When AlN (space group R3m) (-0.8% uniaxial strain along [0001]) is calculated with hybrid DFT (HSE06), the calculated smallest valence-to-conduction band gap at the same k-point is 5.608 eV. Experiment gives AlN (F-43m) a smallest direct gap of 5.93 eV (film, spectroscopic ellipsometry). When InTe (space group Fm-3m) is calculated with SCAN, the volume is 29.9 Å³ per atom. Experimentally, it has a volume of 29.22 Å³/atom (diffraction).